First-principles data

According to r2SCAN, AlB2-type MgB2 [P6/mmm] (at 20 GPa) has a lowest Γ-point phonon frequency excluding acoustic modes (imaginary reported as negative) of 411.6 1/cm, a phonon-induced electrical resistivity parallel to the basal plane at 300 K of 4.198 μΩ cm, a ρc (phonon-limited, 300 K) of 3.904 μΩ cm, an electron-phonon interaction constant lambda of 0.539 and a mean free path of electrons at 300 K of 26.36 nm. Measurements on MgB2 (AlB2 type, P6/mmm) at ambient pressure find a resistivity of 10 μΩ cm (300 K, clean sample). Measurements on MgB2 (P6/mmm) at ambient pressure find a resistivity of 14.4 μΩ cm (polycrystal, 300 K, fully dense, minor MgO, four-probe) and an electron–phonon coupling constant of 0.9 (by McMillan's formula, from measured Tc and average phonon energy, mu* = 0.1 assumed).
According to r2SCAN, TiNi2Pt [Fm-3m] has an atomic volume of 12.8 Å3/atom.
At the PBEsol level, lithium hexafluorotantalate (LiTaF6) [R-3] shows a volumetric mass density of 4.262 g/cm³, a mean nearest-neighbour distance of 1.924 Å, a cell length a of 5.473 Å, a c-axis length of 13.60 Å and a mean Ta-site bond distance (CN = 6) of 1.911 Å. In experiments on LiTaF6 (R-3), a = 5.32, c = 13.618 Å (299 K, synchrotron powder XRD).
At the HSE06@PBE level, zincblende beryllium selenide (+0.75% axial strain in the [111] direction) shows a computed smallest direct gap of 5.367 eV. As measured, unstrained BeSe (zincblende, F-43m) has a smallest direct gap of 5.5 eV (direct gap at zone centre).
According to LDA, Cs4ClF3 [Pm-3m] (remark: doubtful: the cell and its end members may not have kept one structure) has an energy relative to the composition-weighted average of CsF and CsCl in their Fm-3m forms of 113.1 meV/atom.
At the PBEsol level, antifluorite sodium oxide (at 7.5 gigapascals) shows an atomic volume of 12.5 Å3/atom. When Na2O (Fm-3m) at ambient pressure is measured, the volume is 14.25 Å³/atom (diffraction).
At the PET-OMat-S (machine-learned potential) level, LuNi2Ge2 [I4/mmm] shows an atomic volume of 15.7 Å3/atom.
According to SevenNet-l3i5 (machine-learned potential), osmium (Os) [P6_3/mmc] has a lowest Γ-point phonon frequency excluding acoustic modes (imaginary reported as negative) of 118.2 1/cm.